First-principles data

crystal  space group  case  theory  remark  result  measured
intermetallic Mn₇Co  R3̄m, #166  -  MEAM (force field)  -  elastic constant C44 33.47 GPa; Poisson's ratio (Hill average) 0.384; longitudinal speed of sound in a polycrystal 5.071 km/s; transverse speed of sound in a polycrystal 2.198 km/s; elastic Debye temperature 321.5 K  -
Ag₂CdGeSeTe₃  Cm, #8  -  HLE17  doubtful: the gap is so narrow that the bands may be inverted  hole mass (harmonic mean over directions) 0.358 m_e  -
intermetallic MgNi₅Sn  P4/mmm, #123  on the lattice of MgPd5Sn  PET-OMat-S (machine-learned potential)  -  elastic constant C44 26.81 GPa; Poisson's ratio (Hill average) 0.248; longitudinal speed of sound in a polycrystal 2.890 km/s; transverse speed of sound in a polycrystal 1.673 km/s; elastic Debye temperature 213.4 K  -
niobium tantalum indium carbide NbTaInC  P3̄m1, #164  on the lattice of NbVInC  DFT-r2SCAN  -  elastic constant C33 398.0 GPa; elastic constant C44 158.3 GPa; Poisson's ratio (Hill average) 0.276; longitudinal speed of sound in a polycrystal 6.057 km/s; transverse speed of sound in a polycrystal 3.370 km/s; elastic Debye temperature 456.8 K  -
SiH8  I-4m2  at 0.5 GPa  PET-OMAD-S+D3(BJ) (machine-learned potential)  -  lowest optical phonon at the zone centre (negative if imaginary) -64.79 cm⁻¹  -
niobium molybdenum telluride NbMo₂Te₆  P6̄m2, #187  -  rev-vdW-DF2  -  volume 27 Å³/atom  -
Br₂O₄Pb₂SnTe  Amm2, #38  -2.4% biaxial strain in the (100) plane  DFT-HSE06  -  longest distance from Te to its first shell of neighbours 1.991 Å; strain normal to the (100) plane 0.978 %  -
BaC2  C2/m  -  rVV10  -  theoretical band gap 1.8 eV  -
titanium gallium bromide TiGaBr₆  R3̄, #148  -  DFT-PBEsol  -  bulk modulus 26 GPa  -
intermetallic VCo₄Ga₃  I4/mmm, #139  -  mBEEF  -  theoretical band gap 0.0 eV  -
Lu3Pb7  Cmmm  -  DFT-HSE06  -  bulk modulus 54 GPa  -
CBrAs  R3m  -  DFT (LDA)  -  hole mass (harmonic mean over directions) 0.697 m_e  -
WC-type NNb  -  +4.5% shear strain between [0001] and [11-20]  DFT-PBEsol  -  density of states within about 0.2 eV of the Fermi level 0.133 states/eV per atom; energy relative to the unstrained cell 15.73 meV/atom; shear stress 10.48 GPa  -
Ag₂CdS₂Se₂Si  C2, #5  +0.8% uniaxial strain along [010]  DFT-r2SCAN  -  hole mass (harmonic mean over directions) 1.030 m_e; energy relative to the unstrained cell 0.127 meV/atom; uniaxial stress, positive in tension 0.236 GPa  -
wolframite-type MgO₄W  P2/c, #13  +1% biaxial strain in the (001) plane, other dimensions held  BLYP  -  electron effective mass 2.12 m_e  -
Sb₂SnTe₄  R3̄m, #166  -  rev-vdW-DF2  -  volume 33 Å³/atom  volume 31.94 Å³/atom (diffraction)
vanadium telluride VTe  Cmcm, #63  on the lattice of VSe  DFT-r2SCAN  -  theoretical band gap 0.4 eV  -
RaMgSbH  P3m1  on the lattice of RaMgAsH  DD-RSH-CAM  -  theoretical band gap 2.4 eV  -
IrO₆RbSb  P312, #149  -  MACE-MPA-0 (machine-learned potential)  -  shear modulus (Hill average) 13.51 GPa; Young's modulus (Hill average) 36.16 GPa; elastic constant C11 106.5 GPa; elastic constant C12 67.96 GPa; elastic constant C13 12.63 GPa; elastic constant C33 30.38 GPa  -
intermetallic MnCo₂In₃  P4/mmm, #123  -  DFT-HSE06  doubtful  formation energy 0.0 eV/atom  -
hafnium iridium antimonide HfIrSb  P4̄2m, #111  -  DFT-r2SCAN  -  formation energy -0.8 eV/atom  -
intermetallic Co₅PtCu  I4mm, #107  -  AM05  -  density of states within about 0.2 eV of the Fermi level 1.033 states/eV per atom; spin polarisation near the Fermi level -67.90 %; largest spin moment on one atom 1.654 μB  -
CoNi4Cu3  P2/m  +1% biaxial strain in the (001) plane  HISS  doubtful: the run may have ended in a false, metastable or unconverged electronic or spin state  magnetic moment 0.7 μB/atom  -
intermetallic Sr₆LiMgIn₄  C2/m, #12  -1% uniaxial strain along [100]  DFT-PBEsol  -  density of states within about 0.4 eV of the Fermi level 0.713 states/eV per atom  -
barium tantalum phosphide BaTaP₂  R3̄m, #166  -  DFT-r2SCAN  -  density 7.046 g/cm³; mean distance to the nearest neighbour 2.718 Å; lattice constant a 3.789 Å; lattice constant c 21.62 Å; mean distance from the Ta site to its 6 nearest neighbours 2.583 Å  -
copper cadmium gallium sulfide CuCd₂GaS₄  Pmn2₁, #31  -  DFT-PBEsol  -  electron effective mass 0.11 m_e  -
ZnTe  P63mc  +2% biaxial strain in the (0001) plane  DFT-r2SCAN  -  lattice constant a 4.401 Å; lattice constant c 14.02 Å; density 5.450 g/cm³; mean distance to the nearest neighbour 2.654 Å; shortest distance from Te to its first shell of neighbours 2.648 Å; longest distance from Te to its first shell of neighbours 2.680 Å  unstrained ZnTe (cubic, F-43m): density 5.636 g/cm³ (single crystal, 298 K)
CaTlInPbCl6  R3  -  DFT-r2SCAN  -  formation energy -1.6 eV/atom  -
F₈IO₂Sb  P2₁/c, #14  at 2 GPa  HSE06+D3(BJ)  -  theoretical smallest direct gap 4.972 eV  -
copper sulfide CuS  P3m1, #156  -  TM  -  density of states within about 0.4 eV of the Fermi level 0.802 states/eV per atom  -
karrooite (MgTi2O5)  Cmcm  -0.8% biaxial strain in the (010) plane  TASK  -  theoretical band gap 3.7 eV  unstrained MgTi2O5 (Cmcm): band gap 3.6 eV (298 K)
Ca2LuWO6  C2/m  -  PET-OMAD-S (machine-learned potential)  -  shear modulus (Hill average) 39.14 GPa; Young's modulus (Hill average) 107.5 GPa; Poisson's ratio (Hill average) 0.374; longitudinal speed of sound in a polycrystal 5.280 km/s; transverse speed of sound in a polycrystal 2.370 km/s; elastic Debye temperature 340.7 K  -